With r²SCAN, we obtain for the (116) surface of GdBe2Ge2 in I4/mmm a workfunction of 3.88 eV.
Calculations on α-GaPO4 with derived from a search for surface states (r²SCAN) yield a surface-to-bulk band gap ratio (semilocal DFT) of 91 %.
With r²SCAN, we obtain for Ba3BeO4 in R-3c a total magnetic moment per atom of 0.00 μ_B/atom.
With r²SCAN, we obtain for the (001) surface of Ra2Hf6N9 in P-1 a workfunction of 2.65 eV.
Calculations on MnGaO3 in C2/m with r²SCAN yield a D_calc of 5.21 g/cm3, a decomposition energy (negative if stable) of 35 meV atom⁻¹ and a cohesive energy of 4.96 eV per atom.
Calculations on Y3GaS6 in Cmc21 with r²SCAN yield a D_calc of 3.83 g/cm3, a decomposition energy (negative if stable) of -8 meV atom⁻¹ and a cohesive energy of 5.31 eV per atom.
Calculations on the (11-21) surface of CoRuAs in P-62m with r²SCAN (remark: on the RuAs side of (11−21), O next to Co, H to Ru) yield a r2SCAN H2O(g) dissociative chemisorption barrier of 0.01 eV, a r2SCAN H2O* dissociation barrier of 0.50 eV, an ETS for H2O dissociation in r2SCAN of 0.01 eV and a r2SCAN dissociative adsorption energy of H2O (adjacent fragments) of -0.55 eV.
Calculations on ZnTeO4 in P2/c with HSE06 yield a theoretical minimum direct band gap of 3.03 eV and a theoretical band gap with SOC of 2.72 eV.
With r²SCAN+rVV10, we obtain for VGa2Al in I-4m2 an elastic shear modulus of 103 GPa and a modulus of elasticity of 247 GPa.
With r²SCAN+D4, we obtain for Lu8Hf3Se18 in C2 an elastic shear modulus of 21 GPa and a modulus of elasticity of 52 GPa.
With r²SCANh, we obtain for Al4CO4 in P21 a volume per atom of 11.8 A^3/atom. Experiment gives Al4CO4 (Cmc21) a volume of 12.46 Å³/atom (diffraction).
With r²SCAN+rVV10, we obtain for ordered Hg0.25Cd0.75Te0.25S0.75 in Cm an elastic shear modulus of 15 GPa and a modulus of elasticity of 40 GPa.
Calculations on ordered CuTe0.5S1.5 in Cc with HSE06 yield a theoretical band gap of 1.54 eV.
Calculations on orthorhombic YFeO3 with GGA-PBEsol yield a bulk modulus B0 of 181 GPa.
Calculations on W3FeB3 in Cmcm with r²SCAN yield a D_calc of 14.70 g/cm3, a decomposition energy (negative if stable) of 5 meV atom⁻¹, a cohesive energy of 7.10 eV per atom and a total density of states (TDOS) at EF of 0.37 per eV per atom.
Calculations on K3Mg2Cl7 in I4/mmm with TDDFT on the F centre (PBE0, in an embedded cluster) yield an average TD-DFT excitation energy of the F-center absorption band of 3.31 eV, a photon energy hν of the lowest F-centre band component (TDDFT) of 2.88 eV and a F-band splitting from TDDFT of 0.64 eV.